At the DFT (PBEsol) level, a neutral Li-on-Si antisite in Li2SiO3 [Cmc21] (36-atom cell) shows a theoretical maximum bandgap in the neighbourhood of the Fermi energy of 4.796 eV and a theoretical gap between the highest occupied and lowest unoccupied levels of 0.000 eV.

According to TPSS, neutral Oᵢ in polar orthorhombic ZrO₂ (calculated in a cell of 24 atoms) has a theoretical maximum bandgap in the neighbourhood of the Fermi energy of 3.634 eV and a theoretical gap between the highest occupied and lowest unoccupied levels of 3.634 eV. Measurements on undoped ZrO2 (P21/c) find a band gap of 5.5 eV.

At the HSE06 hybrid DFT level, neutral Va_W in a sheet of WS₂ (calculated in a cell of 36 atoms) shows a theoretical maximum bandgap in the neighbourhood of the Fermi energy of 0.959 eV and a theoretical gap between the highest occupied and lowest unoccupied levels of 0.785 eV.

According to GFN1-xTB (tight binding), Cu₄Cl₃Br [No. 156] has a theoretical maximum bandgap in the neighbourhood of the Fermi energy of 1.806 eV and a theoretical gap between the highest occupied and lowest unoccupied levels of 1.806 eV.

At the HSE06 hybrid DFT level, neutral Cᵢ in Se [No. 152] (calculated in a cell of 27 atoms) shows a theoretical maximum bandgap in the neighbourhood of the Fermi energy of 0.515 eV and a theoretical gap between the highest occupied and lowest unoccupied levels of 0.515 eV. Experiment gives undoped Se (hexagonal (grey, metallic), P3121) a band gap of 1.79 eV (300 K).

At the B3LYP level, Be₂KBO₃F₂ [No. 155] shows a theoretical maximum bandgap in the neighbourhood of the Fermi energy of 8.223 eV and a theoretical gap between the highest occupied and lowest unoccupied levels of 8.223 eV. When it is measured, the optical gap is 8.45 eV (UV absorption edge).

According to PBE+D3(BJ), In substituting for Si in willemite-II Si3N4 [I-43d] (1 in 12) has a theoretical maximum bandgap in the neighbourhood of the Fermi energy of 3.909 eV and a theoretical gap between the highest occupied and lowest unoccupied levels of 0.000 eV. Experimentally, undoped Si3N4 (amorphous) has a band gap of 4.8 eV (photoelectron spectroscopy).

According to r²SCAN+rVV10, CuLi₅O₂S [No. 123] has a theoretical maximum bandgap in the neighbourhood of the Fermi energy of 2.609 eV and a theoretical gap between the highest occupied and lowest unoccupied levels of 2.609 eV.

At the HSE03 level, wurtzite InN [No. 186] shows a theoretical maximum bandgap in the neighbourhood of the Fermi energy of 0.396 eV and a theoretical gap between the highest occupied and lowest unoccupied levels of 0.396 eV. As measured, it has a band gap of 0.7 eV (300 K, direct).

According to PBE+D3, neutral Rbᵢ in Rb₂Cs₂Cl₃Br [No. 25] (biaxial ε∥ = +0.8% on (100) ≡ {110}_tet, 32 atoms/cell) has a theoretical maximum bandgap in the neighbourhood of the Fermi energy of 4.385 eV and a theoretical gap between the highest occupied and lowest unoccupied levels of 0.000 eV.

According to HSEsol, As_Te in antifluorite Li₂Te [No. 225] (25% As doping) has a theoretical maximum bandgap in the neighbourhood of the Fermi energy of 2.489 eV and a theoretical gap between the highest occupied and lowest unoccupied levels of 0.000 eV.

At the HSE06@PBE level, GaIn₃Se₃S [No. 156] shows a theoretical maximum bandgap in the neighbourhood of the Fermi energy of 1.139 eV and a theoretical gap between the highest occupied and lowest unoccupied levels of 1.139 eV.

According to DFT (PBEsol), Li_Cd (site 3 of 5) in Cd₅SeTe₄ [No. 8] (sublattice concentration 1/15) has a theoretical maximum bandgap in the neighbourhood of the Fermi energy of 0.474 eV and a theoretical gap between the highest occupied and lowest unoccupied levels of 0.000 eV. Measurements on undoped Cd5SeTe4 (alloy, F-43m) find a band gap of 1.43 eV (photoluminescence).

According to rev-vdW-DF2, a freestanding sheet of WSSe has a theoretical maximum bandgap in the neighbourhood of the Fermi energy of 1.826 eV and a theoretical gap between the highest occupied and lowest unoccupied levels of 1.826 eV.

At the PBE+D3 level, a neutral Sn-on-Si antisite in SnSiO4 [Cmmm] (24-atom cell) shows a theoretical maximum bandgap in the neighbourhood of the Fermi energy of 1.984 eV and a theoretical gap between the highest occupied and lowest unoccupied levels of 1.984 eV.

At the HSE06 hybrid DFT level, neutral Oᵢ in CuH [No. 186] (calculated in a cell of 48 atoms) shows a theoretical maximum bandgap in the neighbourhood of the Fermi energy of 1.692 eV and a theoretical gap between the highest occupied and lowest unoccupied levels of 1.692 eV.

According to HSE06@PBE, AlInLi₂S₄ [No. 82] has a theoretical maximum bandgap in the neighbourhood of the Fermi energy of 3.999 eV and a theoretical gap between the highest occupied and lowest unoccupied levels of 3.999 eV.

At the HSE03 level, AlLaO₃ [No. 74] shows a theoretical maximum bandgap in the neighbourhood of the Fermi energy of 5.007 eV and a theoretical gap between the highest occupied and lowest unoccupied levels of 5.007 eV. As measured, AlLaO3 (perovskite, R-3c) has a band gap of 5.6 eV.

At the HSE06 hybrid DFT level, Zr_Sc in AlScSb₂ [No. 160] (sublattice concentration 1/7) shows a theoretical maximum bandgap in the neighbourhood of the Fermi energy of 0.922 eV, a theoretical gap between the highest occupied and lowest unoccupied levels of 0.166 eV and a maximum atom-resolved spin moment of 0.279 μ_B.

At the HSE06@PBE level, wurtzite AlN shows a theoretical maximum bandgap in the neighbourhood of the Fermi energy of 5.390 eV and a theoretical gap between the highest occupied and lowest unoccupied levels of 5.390 eV. Experimentally, it has a band gap of 5.9 eV (hexagonal, 293 K).

According to HSE03, Al_Si in GeSiO₄ [No. 9] (25% Al doping) has a theoretical maximum bandgap in the neighbourhood of the Fermi energy of 4.827 eV, a theoretical gap between the highest occupied and lowest unoccupied levels of 0.277 eV, a net spin magnetization integrated over the cell of 1 μ_B and a maximum atom-resolved spin moment of 0.294 μ_B.

According to HSE06 hybrid DFT, neutral Oᵢ in Si [No. 141] (+1% biaxial strain in the (001) plane, 32-atom supercell) has a theoretical maximum bandgap in the neighbourhood of the Fermi energy of 1.114 eV and a theoretical gap between the highest occupied and lowest unoccupied levels of 1.114 eV. As measured, undoped Si (cubic, Fd-3m) has a band gap of 1.12 eV (298 K).

At the r2SCAN meta-GGA level, neutral Va_O in cuprite Cu₂O (calculated in a cell of 24 atoms) shows a theoretical maximum bandgap in the neighbourhood of the Fermi energy of 1.157 eV and a theoretical gap between the highest occupied and lowest unoccupied levels of 1.157 eV. In the lab, undoped Cu2O (Pn-3m) shows a band gap of 2.2 eV (0 K).

At the PBE+D3(BJ) level, a neutral Si-on-Sn antisite in Mg2SnSiN4 [I-4] (40-atom cell) (remark: doubtful: the cell isn't fully relaxed) shows a theoretical maximum bandgap in the neighbourhood of the Fermi energy of 2.318 eV and a theoretical gap between the highest occupied and lowest unoccupied levels of 2.318 eV.